First-principles data

Formula & Symmetry & Case & Functional & Remark & Result & experimental value \\
\hline
orthorhombic Ag$_3$PS$_4$ & No. 31 & - & PBEsol & - & electron band mass 0.20 m_0 & - \\
NaLi2F3 & Immm & at 6 GPa & PW91 & - & calculated band-gap energy 8.2 eV & - \\
monoclinic WMoS$_2$Se$_2$ & No. 8 & - & GFN1-xTB (tight binding) & doubtful: it relaxed to a cell whose proportions differ from the given one's by over 8% & calculated minimum vertical band gap 1.504 eV & WMoS2Se2 (alloy, P63/mmc): optical gap = 1.74 eV (nanostructure, UV-Vis absorbance) \\
AlTaO4 & I41md & - & WC & - & calculated minimum vertical band gap 2.585 eV & - \\
trigonal CdHgSSe & No. 156 & - & B3LYP & - & calculated minimum vertical band gap 0.998 eV & - \\
orthorhombic AlB$_3$N$_2$Sb$_2$ & No. 25 & - & rVV10 & - & formation energy 0.2 eV/atom & - \\
orthorhombic Nb$_2$CN & No. 25 & +1% biaxial strain in the (100) plane & SevenNet-l3i5 (machine-learned potential) & without LO-TO splitting & maximum zone-center phonon frequency (no LO-TO splitting) 587 cm-1 & - \\
K2Se3 & Cmc21 & -2% biaxial strain in the (010) plane & PBE & - & calculated minimum vertical band gap 0.887 eV & - \\
monoclinic Zr$_2$Ti$_2$Hf$_3$Si$_5$ & No. 5 & at 4.5 GPa & PBEsol & - & average volume per atom 17 A^3/atom & - \\
orthorhombic Mg$_3$FeB$_8$ & No. 65 & +1.5% biaxial strain in the (001) plane & PBE & - & average volume per atom 9 A^3/atom & - \\
CuAu-ordered Ga$_2$SbAs & - & -0.8% biaxial strain in the (100) plane & PET-OMat-S (machine-learned potential) & - & average volume per atom 27 A^3/atom & - \\
beta-BiI & - & - & PET-OMAD-S+D3(BJ) (machine-learned potential) & - & lowest zone-centre optic mode frequency (negative when imaginary) 21.96 cm-1 & - \\
cubic SrCu$_3$Ru$_4$O$_{12}$ & No. 204 & - & PBEsol & - & net magnetic moment μ 0.0 μB/atom & - \\
TaNb3O8 & Cmmm & +2% biaxial strain in the (001) plane & PBEsol & - & average volume per atom 12 A^3/atom & - \\
trigonal Cu$_2$InAlO$_4$ & No. 164 & - & WC & - & lowest zone-centre optic mode frequency (negative when imaginary) 40.33 cm-1 & - \\
CsICl2 & R-3m & +1.5% shear strain between [0001] and [1-100] & WC & - & calculated band-gap energy 2.2 eV & - \\
Bi$_2$Te$_3$ & - & 2D sheet & HSE06@PBE & - & E$_{vac}$ − E$_{VBM}$ 5.7 eV & - \\
monoclinic Sn$_4$S$_4$SeTe$_3$ & No. 6 & - & r2SCAN+D3(BJ) & - & formation energy -0.2 eV/atom & - \\
trigonal NbW$_2$CN$_2$ & No. 156 & at 4 GPa & LAK & - & density of states N(E) averaged over approximately E$_F$ ± 0.4 eV 0.497 states/eV per atom & - \\
Ti2NbN3 & P-3m1 & - & PET-MAD-S 1.6 (machine-learned potential) & - & elastic stiffness coefficient c$_{44}$ 183.8 GPa; VRH Poisson's ratio 0.281; longitudinal sound velocity v$_l$ (polycrystalline) 8.281 km/s; polycrystalline transverse sound velocity 4.568 km/s; θ$_D$ from elastic constants 705.1 K & - \\
SnO$_2$ & - & 2D sheet, on the lattice of PtO2 & HSE06 & - & calculated band-gap energy 4.8 eV & - \\
HgCuAs & P4/nmm & at 1.5 GPa & PBEsol & - & density of states N(E) averaged over approximately E$_F$ ± 0.2 eV 0.327 states/eV per atom & - \\
rock-salt SrTe & Fm-3m & -1.2% uniaxial strain along [001] & PBE & without LO-TO splitting & maximum zone-center phonon frequency (no LO-TO splitting) 122 cm-1 & - \\
Fe4Ni & Fmmm & -1% biaxial strain in the (001) plane & LDA & - & net magnetic moment μ 1.7 μB/atom & unstrained Fe0.8Ni0.2 (alloy): saturation moment per atom = 2.22 μB \\
trigonal MgZnTe$_2$ & No. 156 & +2% biaxial strain in the (0001) plane, other dimensions held & GLLB-SC & - & calculated band-gap energy 1.9 eV & - \\
rhombohedral Si$_5$C$_4$Ge & No. 160 & at 7.5 GPa & PBEsol & - & density of states N(E) averaged over approximately E$_F$ ± 0.2 eV 0.122 states/eV per atom & - \\
hexagonal Sc$_5$GaN$_6$ & No. 187 & - & r²SCAN & - & average volume per atom 13 A^3/atom & - \\
tetragonal SrTiO$_3$ & No. 99 & - & PBE0 & - & calculated band-gap energy 4.1 eV & SrTiO3 (Pm-3m): band gap = 3.2 eV (298 K) \\
rhombohedral Cd$_2$Zn$_3$S$_4$Se & No. 160 & on the lattice of Mg2Zn3S4Se & PBEsol & - & hole conductivity effective mass (directional harmonic mean) 0.337 m_0 & - \\
CaPd2Si2 & I4/mmm & - & r²SCAN & doubtful: it includes the strain energy of another functional's geometry & formation energy -0.8 eV/atom & - \\
orthorhombic CdCO & No. 24 & +2% biaxial strain in the (001) plane & PBEsol & - & distance from C to its farthest first-shell neighbor 1.431 Å; lattice strain Δd/d$_0$ of the (001) planes -1.637 % & - \\
trigonal GeBi$_2$Sb$_2$Te$_7$ & No. 156 & - & LDA & - & calculated minimum vertical band gap 0.266 eV & - \\